Calculated properties

1. orthorhombic bromine chloride (BrCl) (space group Cmcm): HSE06+D3 theoretical band gap 3.21 eV
2. TaAl2Cu (space group P4/mmm): r²SCAN theoretical band gap 0.00 eV
3. monoclinic As2BaGeO8 (space group C2/m), under biaxial strain of -3% in the (001) plane, other dimensions fixed: evGW@r2SCAN theoretical band gap 6.98 eV
4. tetragonal BaCaSr4 (space group P4/mmm): HSE theoretical band gap 0.00 eV
5. rhombohedral Cd5S3Se3Zn (space group R3): r2SCAN+rVV10+SOC theoretical band gap 1.08 eV
6. monoclinic ClHIK (space group Pm), under an applied pressure of 4 GPa: r²SCAN theoretical band gap 4.11 eV
7. trigonal CdO6SiTe (space group P312): GGA-PBEsol theoretical band gap 2.40 eV
8. orthorhombic Cs2H4KRb (space group Cmmm): HSE theoretical band gap 3.05 eV
9. β-Ga2O3 (space group C2/m), -1% biaxial strain in the (001) plane: HSE theoretical band gap 4.29 eV [experimental value: unstrained Ga2O3 (beta, monoclinic, C2/m): band gap = 4.6 eV (powder, 300 K, diffuse reflectance)]
10. rhombohedral Al2GaIn2Sb5 (space group R3m), under an applied pressure of 2 GPa: HSE12 theoretical band gap 0.94 eV
11. rhombohedral IrSrZn2 (space group R3m), (0001) biaxial strain, ε = -1.5%: HSE theoretical band gap 0.00 eV
12. 4H-zinc sulphide: DD-RSH-CAM theoretical band gap 3.89 eV [experimental value: band gap = 3.85 eV (4H)]
13. hexagonal GaInO3 (space group P63/mmc), +0.75% [0001]/[11-20] shear strain: WC theoretical band gap 1.51 eV [experimental value: unstrained GaInO3 (β-Ga2O3 type, C2/m): band gap = 3.3 eV (approximate)]
14. orthorhombic AgAl6In2Zn (space group Amm2): r²SCAN theoretical band gap 0.00 eV
15. tetragonal CsF5Pb2 (space group I4/mmm): r²SCAN theoretical band gap 4.17 eV
16. tetragonal AgCa2IrN (space group P4/mmm): rSCAN theoretical band gap 0.00 eV
17. tetragonal AgSb2Sn (space group P4mm): LDA theoretical band gap 0.00 eV
18. monoclinic C2HgN2S2 (space group C2/m), under an applied pressure of 2 GPa: rVV10 theoretical band gap 1.98 eV
19. cubic AlAsO6Sr2 (space group Fm-3m): LDA theoretical band gap 1.19 eV
20. Mg2CdHgSe4 (space group Pm), on the lattice of Mg2CdHgTe4: DD-r2SCANH theoretical band gap 2.03 eV
21. Li2SrSiO4 (space group I-42m): r²SCAN theoretical band gap 5.97 eV
22. Cs4Cu3Ag (space group Pmm2), +2% biaxial strain in the (001) plane, other dimensions held: r²SCAN theoretical band gap 0.00 eV
23. KSbSe2 (space group C2/c), on the lattice of KSbS2: r²SCAN theoretical band gap 1.21 eV
24. CuNbO3 (space group C2/m): r2SCAN+D3(BJ)-ATM theoretical band gap 1.25 eV [experimental value: band gap = 2.0 eV (monoclinic)]
25. Al2CO (space group R-3m), at 12 GPa: HSE theoretical band gap 2.01 eV
26. NbTaW2Si2 (space group Fmm2): HSE theoretical band gap 0.00 eV
27. monoclinic SSeSr5Te3 (space group Cm): HSE theoretical band gap 2.38 eV
28. hexagonal Co3Si (space group P63/mmc), uniaxially strained by +2.4% along [0001], zero transverse strain: HISS theoretical band gap 0.00 eV [experimental value: unstrained Co3Si (phase not stated): band gap = 0 eV (metallic, no gap)]
29. Li3PTe4 (space group P-43m): r²SCAN theoretical band gap 1.17 eV
30. tetragonal Al3CuSb2Te2 (space group P-4m2): HSE theoretical band gap 1.64 eV
31. tetragonal Cd2GeP4Sn (space group I-4): SCAN0 theoretical band gap 2.33 eV
32. ScAl2N3 (space group I-4m2), at 5 GPa: HSE theoretical band gap 3.63 eV